DFT results

- Sc2O2Se (I4/mmm, No. 139), neutral scandium-site vacancy (V_Sc), relative to the pure elements, supercell of 45 atoms: GGA-PBE defect formation energy 8.12 eV
- (100)-oriented SnGeSiN4 surface (P21/m, No. 11), t_film = 14.2 Å: r2SCAN+D3(BJ) ionization energy 5.11 eV
- Sn2Si2Ge3C (Cm), (010) surface, 7.8 Å film: r²SCAN work function 4.41 eV
- SiGe11 (P3m1, No. 156), indium atom occupying a silicon lattice site (In_Si), sublattice concentration 1/4: GGA-PBE lattice constant a 4.057 Å, lattice constant c 20.09 Å, mean distance from the doped site to its 4 nearest neighbours 2.601 Å, change in volume per atom 1.160 %
- W3MoS4Te4 (P3m1), neutral W vacancy (site 2 of 3), 36-atom cell, from the pure elements: LDA (remark: doubtful: it includes the strain energy of another functional's geometry) defect formation energy 3.47 eV
- yttrium ruthenium boride YRu3B2 (P6/mmm, No. 191), carbon atom occupying a boron lattice site (C_B), 25% C doping: WC density of states within about 0.4 eV of the Fermi level 0.613 states/eV per atom
- ordered Zr0.5Ti0.5N (R-3m, No. 166): LDA density of states within about 0.2 eV of the Fermi level 0.399 states/eV per atom
- NiFe intermetallic (Fmmm, No. 69), copper atom occupying a nickel lattice site (Cu_Ni) (next to 7 Fe and 5 Ni), 25% Cu doping: GGA-PBEsol density of states within about 0.4 eV of the Fermi level 0.870 states/eV per atom, spin polarisation near the Fermi level -35.69 %, net spin moment of the cell 11.88 μB, largest spin moment on one atom 2.586 μB
- Al3PAsSb (P3m1): HSE06@PBE calculated widest gap near the Fermi level 1.147 eV, calculated gap between filled and empty levels 1.147 eV
- silver indium telluride AgInTe2 (R3m, No. 160), (11-20) facet, t_film = 6.9 Å: PW91 ionization energy 5.05 eV
- BAlSb2 (R3m), Zn substituting for B, 1 in 7: WC (remark: doubtful: it includes the strain energy of another functional's geometry) substitution energy -1.45 eV
- (110)-oriented zinc-blende GaP surface, t_film = 7.8 Å: PBE0@PBE ionization energy 6.16 eV; vs lab value: ionisation energy = 6.01 eV ((110) face)